Simulation summary

GGA-PBE run on ordered Hg0.5Zn0.5Se (space group P63mc, hexagonal) finished: lattice constant a = 4.221 Å, lattice constant c = 13.99 Å, density = 6.522 g/cm³, mean distance to the nearest neighbour = 2.545 Å, shortest distance between two atoms = 2.479 Å
GGA-PBE run on (110) Zr2PdZn surface (space group P4/mmm, tetragonal), t_film = 7.1 Å finished: work function = 4.02 eV
GGA-PBE run on SnO, F substituting for O in a sheet, 25% F finished: height between the outermost atoms = 2.558 Å, mean distance from the doped site to its 4 nearest neighbours = 2.400 Å, change in area per atom = -0.913 %
rev-vdW-DF2 run on 3R-MoTe2 (space group R3m, rhombohedral), freestanding sheet, 4-layer finished: cleavage energy = 0.39 J/m²
TPSS run on CoNi2Cu3 (space group P3m1, trigonal) (remark: doubtful: it includes the strain energy of another functional's geometry) finished: formation energy = 0.04 eV per atom
GGA-PBE run on (100) TiPtSi2 surface (space group Pmn21, orthorhombic), t_film = 4.0 Å finished: mean distance to the nearest neighbour = 2.463 Å, distance between the film's outermost nuclei = 2.289 Å, shortest distance between two atoms = 2.429 Å
GGA-PBEsol run on Cd3SeTe2 (space group P3m1), Cl substituting for Se (site 1 of 2), 1 in 6 finished: substitution energy = 0.30 eV
rSCAN run on Mg4InSb (space group R-3m, rhombohedral), germanium substituting for antimony, 1 in every 4 substituted (remark: doubtful: it includes the strain energy of another functional's geometry) finished: substitution energy = 0.15 eV
GGA-PBE run on ordered Ge0.875Si0.125 (space group P3m1, trigonal), neutral silicon monovacancy, 32 atoms per supercell finished: net spin moment of the cell = 0.002 μB, largest spin moment on one atom = 0.000 μB
LDA run on (001) Sc2AlAs3 surface (space group Immm, orthorhombic), t_film = 5.7 Å finished: work function = 3.98 eV
rVV10 run on HfSnS3Se (space group P3m1), neutral Se-on-Sn antisite, 24-atom cell, from the pure elements finished: formation energy = 2.05 eV
GGA-PBEsol run on PbMgSeTe (space group R3m, rhombohedral), aluminum substituting for lead, 1 in every 7 substituted finished: substitution energy = 0.78 eV
MACE-MPA-0 (machine-learned potential) run on GeO2 (space group P6322, hexagonal) finished: volume = 18.3 Å³ per atom; vs measured: GeO2 (P42/mnm): volume 9.20 Å³/atom (diffraction)
AM05 run on BN, thin (110)-oriented layer, thickness ≈ 9 Å, In substituted for the outermost B finished: density of states within about 0.2 eV of the Fermi level = 0.234 states/eV per atom
GGA-PBEsol run on (100) CoPdNiSi6 surface (space group Imm2, orthorhombic), t_film = 3.8 Å finished: work function = 4.65 eV
HSE06@PBE run on (100) ZrO2 surface (space group P42/nmc, tetragonal), t_film = 7.2 Å finished: ionization energy = 7.07 eV